formula; symmetry; system; method; remark; result; lab value
NbSi2C3; No. 44; -; PET-OMat-S (machine-learned potential); -; bulk modulus 190 GPa; -
PdSnS; Pca21; (010) surface, 12.2 Å film; DFT-r2SCAN; doubtful: this method may have relaxed the cell to another structure than the given one; electron affinity 4.35 eV; -
Ni4CuAg2; No. 63; -; DFT-PBEsol; -; magnetic moment 0.30 μB/atom; -
Zr5Te6; No. 164; -; r2SCAN+D3(BJ)-ATM; -; density of states within about 0.4 eV of the Fermi level 0.547 states/eV per atom; -
Y2Hf4C3N3; P2/m; -; rMS-RPBEl; -; density of states within about 0.4 eV of the Fermi level 0.158 states/eV per atom; -
Ir4Rh; No. 12; Pt substituting for Rh (Pt_Rh), 1 out of 6; r2SCAN+SOC; doubtful: it includes the strain energy of another functional's geometry; substitution energy 0.39 eV; -
RuCo2Ni3Cu2; No. 12; -; DFT-r2SCAN; -; "density 9.430 g/cm³; mean distance to the nearest neighbour 2.516 Å; lattice constant a 7.129 Å; lattice constant b 7.170 Å; lattice constant c 5.032 Å; β of the conventional cell 134.4 °"; -
Ca2Rh4Sn3Sb; No. 21; Bi substituting for Sn (Bi_Sn) (4-fold site), 1 out of 9; DFT-HSE06; -; density of states within about 0.4 eV of the Fermi level 0.381 states/eV per atom; -
In2TiO5; Cmcm; neutral Ti vacancy, 32-atom cell, from the pure elements; DFT (LDA); doubtful: it includes the strain energy of another functional's geometry; formation energy 12.95 eV; -
Zr7Te; Fm-3m; Cl substituting for Te, 1 in 4; DFT-r2SCAN; -; density of states within about 0.4 eV of the Fermi level 1.148 states/eV per atom; -
TiFePt2; P4/mmm; neutral Fe vacancy, 32-atom cell; DFT-r2SCAN; doubtful; "density of states within about 0.4 eV of the Fermi level 0.468 states/eV per atom; spin polarisation near the Fermi level -56.24 %; net spin moment of the cell 13.52 μB; largest spin moment on one atom 2.927 μB"; -
V6IrGa; No. 200; -; r2SCAN+SOC; -; density of states within about 0.4 eV of the Fermi level 0.886 states/eV per atom; -
RbZn2BO3Br2; No. 155; Ga substituting for Zn (Ga_Zn), 1 out of 8; r2SCAN+D3(BJ)-ATM; -; net spin moment of the cell 1 μB; -
(100) TaRu surface; No. 65; d_slab = 12.2 Å; v2-sregTM; -; work function 3.99 eV; -
Mg3BN3; P63/mmc; Ta substituting for Mg (3-fold site), 1 in 24; r2SCANh; doubtful: the moment doesn't fit the electron count, so bands are partly filled on this k-mesh; "calculated widest gap near the Fermi level 1.724 eV; calculated gap between filled and empty levels 0.000 eV; net spin moment of the cell 2 μB; largest spin moment on one atom 0.742 μB"; -
Ni8P; I4/mmm; (101) surface, 9.4 Å film; DFT-HSE06; doubtful: the cells may be in different spin or electronic states, so their differences needn't come from the stated change; magnetic moment 0.72 μB/atom; -
LaYZn4Ga4; No. 65; -; DFT-PBEsol; -; "density of states within about 0.4 eV of the Fermi level 0.309 states/eV per atom; energy of mixing from YZn2Ga2 and LaZn2Ga2 in the I4/mmm structure 3.753 meV/atom"; -
(101) Cs2TeCl4Br2 surface; No. 139; d_slab = 12.2 Å; N12-SX; -; electron affinity 3.00 eV; -
Pd4Mg3Al; No. 229; -; optB88-vdW; -; calculated band gap 0.00 eV; -
TiPtSi; Pnma; Zr substituting for Ti, 1 in 8; AM05; -; calculated gap between filled and empty levels 0.000 eV; -
Ba2CuO2F; No. 166; -; r2SCAN+D3(BJ)-ATM; -; "calculated widest gap near the Fermi level 2.520 eV; calculated gap between filled and empty levels 2.520 eV"; -
Zr2CoNi3Ge3; No. 38; -; DFT-HSE06; -; formation energy -0.55 eV/atom; -
BaFe2P2O8; R-3; -; MS-B86bl; -; largest spin moment on one atom 3.645 μB; ordered moment = 5 μB (for Fe, powder neutron diffraction)
YNi2Ga; No. 194; neutral missing Ni atom (v_Ni), 32-atom host supercell; DFT-r2SCAN; -; density of states within about 0.4 eV of the Fermi level 0.588 states/eV per atom; -
(10-10) CrRh5 surface; No. 189; d_slab = 12.0 Å; DFT-r2SCAN; -; "mean distance to the nearest neighbour 2.577 Å; distance between the film's outermost nuclei 10.64 Å; shortest distance between two atoms 2.526 Å"; -
CsPbBr3; No. 63; -; DFT-PBEsol; -; volume 37.2 Å³/atom; CsPbBr3 (Pnma): volume = 39.83 Å³/atom (diffraction)
(110) Cd2ZnSSe2 surface; No. 36; d_slab = 6.2 Å; HISS; -; calculated smallest direct gap 2.961 eV; -
(010) Pb5S2SeTe2 surface; No. 44; d_slab = 9.3 Å; revTPSS; doubtful: it includes the strain energy of another functional's geometry; surface energy 0.21 J/m2; -
MgS2; Pa-3; (001) surface, 9.1 Å film; DFT-HSE06; -; "mean distance to the nearest neighbour 2.228 Å; distance between the film's outermost nuclei 7.452 Å; shortest distance between two atoms 2.067 Å"; -
B2 IrAl; -; Ga substituting for Ir (Ga_Ir), 1 out of 16; AM05; -; density of states within about 0.4 eV of the Fermi level 0.326 states/eV per atom; -
La3ZnIn2; No. 164; -; MACE-MPA-0 (machine-learned potential); -; "elastic constant C44 16.39 GPa; Poisson's ratio (Hill average) 0.327; longitudinal speed of sound in a polycrystal 3.278 km/s; transverse speed of sound in a polycrystal 1.662 km/s; elastic Debye temperature 179.2 K"; -
Mn2Zn5Ga; Pbam; neutral Mn vacancy, 32-atom cell, from the pure elements; r2SCAN+rVV10; -; formation energy 1.17 eV; -